First-principles data

Crystal; Symmetry; Case; experimental value; Functional; Remark; Result
ZrN; P63/mmc; -; ZrN (Fm-3m): volume 11.99 Å³/atom (diffraction); PET-OMat-S (machine-learned potential); -; volume 12.1 Å³ per atom
cubic ZnS; -; -; highest zone-centre phonon 278 cm⁻¹ (at 16 K, by Raman scattering); DFT-LDA; without LO-TO splitting; highest zone-center phonon frequency 295 cm⁻¹
zinc-blende TiC; F-43m; -; -; DFT (PBEsol); doubtful; hole mass (harmonic mean over directions) 0.820 m_e
ordered In0.5Ga0.5N; P-4m2; ε_biax = -1% in the (110) plane; -; DFT (PBEsol); -; "longitudinal speed of sound in a polycrystal 6.252 km/s; transverse speed of sound in a polycrystal 3.300 km/s; elastic Debye temperature 464.4 K"